DFT results

Crystal & Space group & Case & Functional & Remark & Result & expt. \\
\hline
Mo3RuPt2Si3 & P3m1 & - & PBE & - & density of states within about 0.2 eV of the Fermi energy 0.376 states/eV per atom & - \\
In2GaAlO6 & P-6m2 & - & PBE & without LO-TO splitting & highest optical phonon frequency at Γ 694 cm^-1 & - \\
ZnGa2O4 spinel & - & +3.6% strain along [111], no Poisson relaxation & PBEsol & - & mean nearest-neighbor separation 2.001 angstrom; min. Zn–1NN distance 1.995 angstrom; longest Zn–neighbour distance in the first coordination sphere 2.030 angstrom & - \\
HfWSe2Te2 & P3m1, No. 156 & - & r2SCAN+rVV10 & - & density of states within about 0.2 eV of the Fermi energy 0.259 states/eV per atom & - \\
SnO2 & I4/m, No. 87 & uniaxial strain ∥ [001]: -1.6% & PBE & - & ⟨ε⊥⟩ 0.517 % & - \\
Ni3Ga2Sb2 & C2/m, No. 12 & - & PET-OMat-S (machine-learned potential) & - & enthalpy of formation -0.24 eV atom⁻¹ & - \\
GeBiInTe4 & I-4m2, No. 119 & at 4 gigapascals & PBE & - & volume 30.2 Å³ per atom & - \\
MoAlN2 & P3m1 & - & PET-OMAD-S (machine-learned potential) & - & volume 11.0 Å³ per atom & - \\
ScIn3N4 & Pm-3m, No. 221 & - & PBE & without LO-TO splitting & highest optical phonon frequency at Γ 471 cm^-1 & - \\
SnH & P42/mmc, No. 131 & - & rev-vdW-DF2 & - & enthalpy of formation 0.43 eV atom⁻¹ & - \\
wurtzite AlAs & P63mc & - & r2SCAN & - & minimum optical phonon frequency ω_min at the Γ point (imaginary modes negative) 76.63 cm^-1 & - \\
ZrSi3C4 & P3m1 & - & revPBE & - & hole effective mass (harmonic mean over directions) 2.099 m_0 & - \\
Fe3Co3Ga2C & P4mm & at 6 GPa & PBE & - & relative volume change -3.042 % & - \\
Ba3SrTa2O9 & P-3m1, No. 164 & biaxially strained by +0.8% in the (11-20) plane & PBEsol & - & strain energy per atom 1.040 meV per atom; mean in-plane stress (negative in compression) 1.356 GPa & - \\
B2 CaHg & - & - & RPBE & - & volume 28.8 Å³ per atom & - \\
YGaAl2N4 & C2/m, No. 12 & uniaxial strain ∥ [100]: +0.5% & r2SCAN & - & effective mass of electrons 0.48 m_0 & - \\
TiZrO4 & P-4m2, No. 115 & - & HSE03 & - & calculated energy gap 3.54 eV & TiZrO4 (alloy, Pbcn): band gap 3.65 eV (diffuse reflectance at room temperature) \\
MgZnO2 & Pmn21, No. 31 & uniaxial strain ∥ [001]: -2.4% & PET-MAD-S 1.6 (machine-learned potential) & - & minimum optical phonon frequency ω_min at the Γ point (imaginary modes negative) 76.84 cm^-1 & - \\
CaCo2CO & Fmmm, No. 69 & at 2 gigapascals & PBE & - & density of states within about 0.2 eV of the Fermi energy 0.487 states/eV per atom & - \\
rock-salt HfN & - & - & PBE & - & theoretical density 13.58 g/cc; mean nearest-neighbor separation 2.274 angstrom; lattice parameter a 4.549 angstrom; mean bond length between the Hf site and its 6 nearest neighbours 2.274 angstrom & density 13840 kg/m³, a = 4.52 Å (fcc) \\
PdAu & R-3m, No. 166 & - & PBE & - & density of states within about 0.2 eV of the Fermi energy 0.631 states/eV per atom; mean Fermi velocity ⟨vF⟩ 5.241 10⁵ m/s & - \\
Co2FeAl & Cmcm, No. 63 & - & PBEsol & - & lattice parameter a 5.600 angstrom; cell parameter along the b axis 11.28 angstrom; unit cell dimension c 5.643 angstrom; theoretical density 7.478 g/cc; mean nearest-neighbor separation 2.419 angstrom; minimum distance from Co to any other atom 2.411 angstrom & - \\
Ta2TiVC4 & P2/m & +1% biaxial strain in the (001) plane & MACE-MPA-0 (machine-learned potential) & - & volume 10.5 Å³ per atom & - \\
Cd3ZnS2Se2 & Cmm2, No. 35 & - & PBEsol & without LO-TO splitting & highest optical phonon frequency at Γ 279 cm^-1 & - \\
Si7C & P3m1 & +0.8% uniaxial strain along [11-20] & PBE & - & total DOS at the Fermi energy 0.086 states/eV per atom; strain energy per atom 0.482 meV per atom; uniaxial stress σ (positive in tension) 1.092 GPa & - \\
PbFCl-type LaOI & P4/nmm & - & PBE & - & minimum optical phonon frequency ω_min at the Γ point (imaginary modes negative) 49.01 cm^-1; one-third of the trace of the high-frequency dielectric tensor 4.243; long-wavelength refractive index n∞ averaged over polarisation directions 2.060; birefringence Δn (ne − no) -0.267 & - \\
Ge5Si & P3m1, No. 156 & biaxially strained by +1.5% in the (11-20) plane & Tersoff (force field) & - & volume 22.7 Å³ per atom & - \\
BaSrRuO4 & I4mm, No. 107 & - & PBE & - & density of states within about 0.2 eV of the Fermi energy 0.492 states/eV per atom; near-EF spin polarization 13.10 % & - \\
Mg2GeO2S2 & Cm, No. 8 & biaxially strained by +2.4% in the (001) plane & PBEsol & - & calculated energy gap 1.11 eV & - \\
MnTe & Cmcm, No. 63 & uniaxial strain ∥ [010]: +1.2% & PBEsol & - & magnetization M 0.00 Bohr magnetons per atom & - \\
CuAl2-type Zr2Fe & - & - & PBEsol & - & volume 18.0 Å³ per atom & volume 19.01 Å³/atom (diffraction) \\
TiNbAl4 & Amm2 & - & PBE & - & enthalpy of formation -0.40 eV atom⁻¹ & - \\